Computed values

Calculations on Pb₂SSn₄Te₅ (space group P3m1) (uniaxial strain ε = -3% along [112̄0]) with PBE0 yield a computed smallest direct gap of 1.136 eV.
With rMS-RPBEl, we obtain for C₂₀H₈S₂ (space group P2₁/c) a computed smallest direct gap of 2.178 eV.
With HSE, we obtain for Cd₂Mg₂S₃Se (space group R3m) a computed smallest direct gap of 2.733 eV, a hole mass (harmonic mean over directions) of 0.531 m_e and a median energy of the optical transitions of 7.313 eV.
With mBJ, we obtain for FGeKO₃Pb (space group P6̄m2) a computed smallest direct gap of 4.318 eV.
With HSE06+D3, we obtain for Sn2H6Cl5SeTa (space group Cmc21) a computed smallest direct gap of 3.466 eV.
Calculations on C₄H₁₀N₄O₂ (space group P1̄) (under 4 GPa pressure) with HSE06+D3 yield a computed smallest direct gap of 6.469 eV.
With GW (G0W0@PBE), we obtain for O₆Pb₂SrTi (space group P4mm) a computed smallest direct gap of 2.010 eV.
With HSE, we obtain for wadsleyite (dimagnesium silicate) (under biaxial strain of +1.2% in the (001) plane) a computed smallest direct gap of 6.511 eV. Experimentally, unstrained Mg2SiO4 (forsterite, olivine, Pnma) has a band gap of 8.8 eV (approximate).
Calculations on GeNiTi half-Heusler (uniaxial strain ε = +1.6% along [111]) with r²SCAN yield a computed smallest direct gap of 1.556 eV.
With GLLB-SC, we obtain for KNaTa2O6 (space group Amm2) (at 5 GPa) a computed smallest direct gap of 4.758 eV.
Calculations on Cl₂SSnZn (space group Cmcm) (uniaxial strain ε = -0.8% along [001]) with rev-vdW-DF2 yield a computed smallest direct gap of 2.369 eV.
Calculations on NaCl-type magnesium telluride with HSE yield a computed smallest direct gap of 3.063 eV and a median energy of the optical transitions of 5.168 eV. In the lab, MgTe (zincblende, F-43m) shows a band gap of 3.4 eV (direct, low temperature).
Calculations on H₁₁NO₂Si₄Te (space group Pmn2₁) with HSE06+D3(BJ) yield a computed smallest direct gap of 4.102 eV.
With LDA, we obtain for Bi₆S₂Se₄Te₃ (space group C2/m) a computed smallest direct gap of 0.877 eV.
Calculations on CuP₂ScSe₆ (space group P3̄1c) with Hartree-Fock yield a computed smallest direct gap of 8.520 eV.
Calculations on AgSc4AlSe8 (space group P-42m) (+2.4% uniaxial strain along [100], other dimensions held) with HSE yield a computed smallest direct gap of 2.616 eV, an energy relative to the unstrained cell of 1.459 meV/atom and a uniaxial stress, positive in tension of 0.739 GPa.
With rev-vdW-DF2, we obtain for rhombohedral Bi2Se3 (space group R-3m) (+3% uniaxial strain along [1-100], other dimensions held) (remark: doubtful: the gap is so narrow that the bands may be crossed or inverted) a computed smallest direct gap of 0.134 eV. In the lab, unstrained Bi2Se3 (quintuple-layer structure, R-3m) shows a band gap of 0.3 eV (ARPES).
With HSE, we obtain for Cd₂Pb₄SeTe₅ (space group C2/m) (under biaxial strain of -1% in the (001) plane) a computed smallest direct gap of 0.745 eV, an energy relative to the unstrained cell of 1.275 meV/atom and a mean in-plane stress, positive in tension of -0.651 GPa.
Calculations on AgKO₂ (space group Pmmm) (-3% biaxial (001) strain at constant perpendicular cell length) with AM05 yield a computed smallest direct gap of 1.054 eV.
With TASK, we obtain for HKO₂Si (space group Cmcm) a computed smallest direct gap of 6.514 eV.
Calculations on CsNaBr2 (space group P4/nmm) (+1.5% biaxial strain in the (001) plane, other dimensions held) with HSE yield a computed smallest direct gap of 5.178 eV, an energy relative to the unstrained cell of 1.530 meV/atom and a mean in-plane stress, positive in tension of 0.460 GPa.
With GW (G0W0@PBE), we obtain for C6H6BFO2 (space group P21/c) a computed smallest direct gap of 6.423 eV.
With LC-ωPBE, we obtain for gamma-Ba₄O₉Ta₂ (space group P6₃/m) (uniaxial strain ε = -1.2% along [11̄00]) a computed smallest direct gap of 11.01 eV.
Calculations on C₅H₆N₂O₅ (space group P1̄) with evGW0@r²SCAN yield a computed smallest direct gap of 5.660 eV.